We ran r2SCAN+rVV10 on Sc2ZnAl intermetallic in Fm-3m, No. 225 and found that its volume is 18.8 Å³ per atom.

We ran r2SCANh on tantalum tungsten silicide (TaWSi4) in F222, No. 22 and found that its density is 9.46 g/cm³ and its energy above competing phases is 116 meV/atom.

When magnesium rhenium hydride (Mg5Re2H12) in R-3m, No. 166 is calculated with r²SCAN, the volume is 9.7 Å³ per atom.

We ran r²SCAN on ordered Hf0.5Zr0.5N in P4/mmm, No. 123 and found that its density is 10.48 g/cm³, its energy above competing phases is 67 meV/atom and its states at Fermi level is 0.31 per eV per atom.

When cobalt rhodium silicide (CoRhSi4) in I41/amd, No. 141 is calculated with r²SCAN, the resistivity at 300 K is 23.5 μΩ cm.

We ran r²SCAN on ordered ScTe0.5S0.5 in P63/mmc, No. 194 and found that its net magnetic moment is 0.00 μB per atom.

When MgAs2O4 in P42/mbc is calculated with HSE06, the net magnetic moment is 0.00 μB per atom.

We ran Boltzmann equation in PET-MAD, on a structure that the potential relaxed and DFT didn't on CaZnMo3O8 in P63mc (temperature: 300) and found that its share of the lattice thermal conductivity that is tunnelling between modes at 300 K by the Boltzmann equation in a learned potential is 4.00 %, its share of the heat-carrying phonons' scattering that is by four-phonon collisions at 300 K by the Boltzmann equation in a learned potential is 4.0 %, its free path beyond which half of the heat is carried at 300 K by the Boltzmann equation in a learned potential is 63.6 nm, its lattice thermal conductivity along a at 300 K by the Boltzmann equation in a learned potential is 11.07 W/(m K), its lattice thermal conductivity along b at 300 K by the Boltzmann equation in a learned potential is 11.07 W/(m K) and its lattice thermal conductivity along c at 300 K by the Boltzmann equation in a learned potential is 7.02 W/(m K).

We ran r²SCAN on Bi3SbAs2 in Cm, No. 8 and found that its formation energy is 0.01 eV per atom.

When IrYSe2S in Pnma, No. 62 is calculated with HSE06+D3, the formation energy is -1.41 eV per atom.

We ran r²SCAN on cubic MnSrO3 and found that its calculated band gap is 0.94 eV. Experimentally, MnSrO3 (4H hexagonal perovskite, P63/mmc) has a band gap of 2.5 eV (film, UV-Vis transmission).

We ran r²SCAN on SnMoO4 in Cmmm and found that its formation energy is -1.89 eV per atom.

When ZnSiSb2 in I-42d, No. 122 (carriers: electrons) is calculated with a thermal average over PBEsol's bands (fitted to HSE06's, with spin-orbit coupling), the electrons' conductivity mass on HSE06's bands is 0.241 mₑ.

When CdBi2 intermetallic in P21/c, No. 14 is calculated with r2SCAN+rVV10, the net magnetic moment is 0.00 μB per atom.

We ran r²SCAN on Ag5Ru6Li2Ge2Si3 in P4/mmm, No. 123 and found that its density is 9.14 g/cm³, its energy above competing phases is 99 meV/atom, its cohesive energy is 4.54 eV/atom and its states at Fermi level is 0.37 per eV per atom.

When scandium indium oxide (Sc2In8O11) in I4/m, No. 87 (temperature: 300) is calculated with Boltzmann equation in PET-MAD, on a structure that the potential relaxed and DFT didn't, the share of the lattice thermal conductivity that is tunnelling between modes at 300 K by the Boltzmann equation in a learned potential is 7.21 %, the share of the heat-carrying phonons' scattering that is by four-phonon collisions at 300 K by the Boltzmann equation in a learned potential is 16.3 %, the free path beyond which half of the heat is carried at 300 K by the Boltzmann equation in a learned potential is 85.0 nm, the lattice thermal conductivity along a at 300 K by the Boltzmann equation in a learned potential is 8.54 W/(m K), the lattice thermal conductivity along b at 300 K by the Boltzmann equation in a learned potential is 8.54 W/(m K) and the lattice thermal conductivity along c at 300 K by the Boltzmann equation in a learned potential is 3.82 W/(m K).